According to LDA, a 2D sheet of HfSSe (-0.5% biaxial strain in its plane) has a theoretical Eg (direct) of 1.416 eV.

At the PBE level, GeSiO4 (Cmmm, no. 65) (+1.5% uniaxial strain along [100]) shows a theoretical Eg (direct) of 2.629 eV.

According to HSE06@PBE, cubic La2O3 (Ia-3) has a theoretical Eg (direct) of 5.299 eV. As measured, La2O3 (C-form, Ia-3) has an optical gap of 5.6 eV (film, onset of strong absorption, UV absorption edge).

At the HSE06@PBE level, MgZnO2 (Pm, no. 6) (-2.25% biaxial strain in the (001) plane) shows a theoretical Eg (direct) of 3.489 eV. Measurements on MgZnO2 (alloy, P63mc) find a band gap of 4.5 eV (film).

According to RPBE, BYNO (Fm-3m, no. 225) (-0.75% biaxial strain in the (110) plane) has a theoretical Eg (direct) of 3.071 eV. Experimentally, unstrained Ba2YNbO6 (Fm-3m) has a band gap of 3.8 eV (powder, diffuse reflectance).

At the PW91 level, zirconium diselenide (P21/c, no. 14) shows a theoretical Eg (direct) of 0.562 eV. In the lab, ZrSe2 (P-3m1) shows a smallest direct gap of 1.61 eV.

According to AM05, SrBaHf2O6 (P4/mmm, no. 123) has a theoretical Eg (direct) of 3.809 eV.

At the PBE0@PBE level, a 2D sheet of GST124 shows a theoretical Eg (direct) of 1.366 eV.

According to GW (G0W0@PBEsol), GaScN2 (P-6m2, no. 187) has a theoretical Eg (direct) of 1.203 eV.

According to LDA+SOC, a 2D sheet of PtSSe (+2% biaxial strain in its plane) has a theoretical Eg (direct) of 1.334 eV.

At the HSE06@PBE level, Y2InN3 (P-3m1, no. 164) (-2% uniaxial strain along [0001]) shows a theoretical Eg (direct) of 2.000 eV.

At the PBE level, SnSi3O8 (Cmmm) (+2.4% uniaxial strain along [100]) shows a theoretical Eg (direct) of 3.273 eV.

According to GW (G0W0@PBEsol), silicon carbide (P3m1, no. 156) has a theoretical Eg (direct) of 3.842 eV. In the lab, SiC (cubic, F-43m) shows a smallest direct gap of 6.0 eV (300 K).

According to GW (G0W0@PBE), HfSnO4 (P-4m2, no. 115) (at 5 GPa) has a theoretical Eg (direct) of 3.535 eV.

At the LDA level, ScInAlN3 (C2/m, no. 12) (-1.2% biaxial strain in the (100) plane) shows a theoretical Eg (direct) of 2.562 eV.

At the HSE06@PBE level, t-zirconia (+1.5% uniaxial strain along [110]) shows a theoretical Eg (direct) of 6.083 eV. Experiment gives ZrO2 (tetragonal, P42/nmc) a smallest direct gap of 5.87 eV (film, nanostructure, 5 nm layers in Al2O3 nanolaminate, Al2O3 absorption subtracted, optical transmission and reflection).